Simulation summary

Compound  Symmetry  Method  ΔH_f [eV/atom]  measured
SrBi2Al2O7  R32  DFT (r2SCAN)  -2.42  -
Ag2PdF4  I4/mmm  DFT (r2SCAN)  -1.25  -
La3Bi5O12  I-43m  DFT (r2SCAN)  -2.25  -
K3Cu2HP4O14  P-1  DFT (r2SCAN)  -2.11  -
MnP-type FeAs  Pnma  DFT (r2SCAN)  -0.10  formation enthalpy -43.51 kJ/mol, or -0.2255 eV/atom (westerveldite, 298.15 K)
LiNdTiO4  P4/nmm  DFT (r2SCAN)  -3.29  -
MnUO4  Imma  r2SCAN+U  -2.85  -
AlCr3VTe8  R3m  r2SCAN+rVV10  -0.46  -
ordered Mg0.5Cd0.5Te  Cm  r2SCAN+rVV10  -0.77  -
Fe(TeO3)F  P21/c  r2SCAN+U  -1.68  -
Ag2ZnScF7  Imm2  DFT (r2SCAN)  -2.67  -
Ag2P3O9  P63/mcm  DFT (r2SCAN)  -1.76  -
LaInTe2  Amm2  r2SCAN+rVV10  -1.33  -
sodium diselenide  P63/mmc  r2SCAN+rVV10  -0.99  formation enthalpy -193.9 kJ/mol for NaSe (reaction calorimetry in liquid ammonia)
WP2O7  Pa-3  r2SCAN+U  -2.30  -
NaBaSbS3  P21/c  r2SCAN+rVV10  -1.38  -
copper(I) tetrabromoaluminate  P-42c  r2SCAN+rVV10  -0.96  -
Cs2Cu3HfF12  R-3m  DFT (r2SCAN)  -2.77  -
keatite (silica)  -  DFT (r2SCAN)  -3.01  SiO2 (P3221): formation enthalpy -910.6 kJ/mol, or -3.146 eV/atom (298.15 K, CODATA key value)
calcium squarate  I41/amd  DFT (r2SCAN)  -1.23  -
monoclinic technetium dioxide  -  DFT (r2SCAN)  -1.67  formation enthalpy -103.4 kcal/mol (298 K)
ordered In1.5Ga0.5O3  Cmc21  DFT (r2SCAN)  -1.83  -
Cu3NbTe2S2  Cmm2  DFT (r2SCAN)  -0.54  -
AgMo(SO4)2  C2/m  r2SCAN+U  -1.52  -